[HSE06] Cs2PdHg2Cl8 in C2/m, on the lattice of Tl2PdHg2Cl8: calculated minimum direct band gap = 3.296 eV
[r²SCAN] KSbI4 in C2/m: calculated minimum direct band gap = 1.857 eV
[HSE06+D3] C18H10Cl2O2S2 in P-1, at 1 GPa: calculated minimum direct band gap = 2.002 eV; vs measured: C18H10Cl2O2S2 (P-1) at ambient pressure: optical gap 2.08 eV (295 K, optical spectroscopy)
[r²SCAN] BaAl2ZrO6 in P21/c, -2.4% biaxial strain in the (001) plane: calculated minimum direct band gap = 4.628 eV
[DD-RSH-CAM] triclinic O11Sc2Si4 in P-1, no. 2: calculated minimum direct band gap = 8.606 eV
[TASK] PbCO3 in Pmmn: calculated minimum direct band gap = 4.867 eV; vs measured: PbCO3 (Pnma): band gap 4.4 eV
[SCAN] tetragonal Al3B2P5 in I-4m2, no. 119: calculated minimum direct band gap = 0.911 eV
[HSE06+D3] triclinic C23H25NO4 in P-1, no. 2, under 2 GPa pressure: calculated minimum direct band gap = 2.656 eV
[r²SCAN+D3(BJ)] triclinic C4H5N3O5 in P-1, no. 2, (001) in-plane biaxial strain of -3.6%, no out-of-plane cell relaxation: calculated minimum direct band gap = 2.816 eV
[HSE06] tetragonal O2Si in I41/amd, no. 141: calculated minimum direct band gap = 9.257 eV, relative energy E_rel (reference: C2/m structure) = 10.22 meV atom⁻¹; vs measured: O2Si (P42/mnm): optical gap 8.75 eV (single crystal, 290 K, optical absorption threshold)
[r²SCANh] Zn5S3Se2 in R3m, -1.5% uniaxial strain along [0001]: calculated minimum direct band gap = 2.743 eV
[LC-ωPBE] rhombohedral ordered Sn0.5Ge0.5Te in R-3m, no. 166: calculated minimum direct band gap = 4.071 eV
[sX-LDA] WGeO4 in Pnna, +2% biaxial strain in the (001) plane: calculated minimum direct band gap = 1.732 eV
[r²SCAN0] monoclinic As3SbTe6 in P21/m, no. 11, +3.6% (001) biaxial strain: calculated minimum direct band gap = 1.550 eV
[HLE16] SiP2O6F2 in P-3, -0.75% biaxial strain in the (0001) plane: calculated minimum direct band gap = 7.461 eV
[optB86b-vdW] CsZnCoH6 in P312, at 3 GPa: calculated minimum direct band gap = 1.724 eV
[LDA+SOC] tetragonal Li2MgSiTe4 in I-4, no. 82: calculated minimum direct band gap = 1.645 eV
[DD-RSH-CAM] tetragonal H8Si in I-4m2, no. 119: calculated minimum direct band gap = 11.70 eV
[MN12-SX] trigonal BeGeNa2P2 in P3m1, no. 156: calculated minimum direct band gap = 2.374 eV
[CAM-B3LYP] tetragonal Br5ClGeRb2 in I4mm, no. 107: calculated minimum direct band gap = 4.830 eV
[DD-PBE0] monoclinic C6H8N8O8 in C2/m, no. 12, under 6 GPa pressure: calculated minimum direct band gap = 2.444 eV
[HSE06] tetragonal Cl4KTl in I41/a, no. 88: calculated minimum direct band gap = 3.870 eV
[r²SCAN] LaAlS3 in R-3c: calculated minimum direct band gap = 1.780 eV
[HSE06] monoclinic ordered ZnSi0.25Ge0.75O3 in Cm, no. 8, (010) in-plane biaxial strain of +3%, no out-of-plane cell relaxation: calculated minimum direct band gap = 4.854 eV, E(ε) − E(0) = 2.919 meV atom⁻¹, mean in-plane stress (negative in compression) = 1.405 GPa
[optB86b-vdW] triclinic C2H6N10O2 in P-1, no. 2: calculated minimum direct band gap = 3.439 eV
[B3LYP] tetragonal Ag5Cl4F in I4/mmm, no. 139, keeping the Ag5FBr4 lattice: calculated minimum direct band gap = 2.906 eV
[r²SCAN] hexagonal BaCdHN in P63mc, no. 186 (remark: doubtful: two programs disagree under PBEsol): calculated minimum direct band gap = 1.657 eV
[HSE12s] hexagonal Cl2CsHgNO3 in P63/mmc, no. 194, +1% (10-10) biaxial strain: calculated minimum direct band gap = 5.284 eV; vs measured: unstrained Cl2CsHgNO3 (P63/mmc): band gap 3.1 eV
[PBEsol] monoclinic C4Si3 in C2/m, no. 12: calculated minimum direct band gap = 1.260 eV
[HSE06] monoclinic ordered In0.4Ga0.6P in Cm, no. 8, keeping the In2Ga3As5 lattice: calculated minimum direct band gap = 1.223 eV; vs measured: In0.4Ga0.6P (alloy, F-43m): band gap 1.85 eV (approximate; 30-35 nm film made by In ion implantation of GaP(111) and annealing)
[HSE06] tetragonal Br2Cl4TeTl2 in I4/mmm, no. 139: calculated minimum direct band gap = 3.256 eV
[r²SCAN] kesterite-type Cu2Se4SnZn, uniaxial [100] strain of -2% (remark: doubtful: the gap is so narrow that the bands may be crossed or inverted): calculated minimum direct band gap = 0.081 eV; vs measured: unstrained Cu2Se4SnZn (kesterite, I-4): band gap 1.0 eV (approximate value)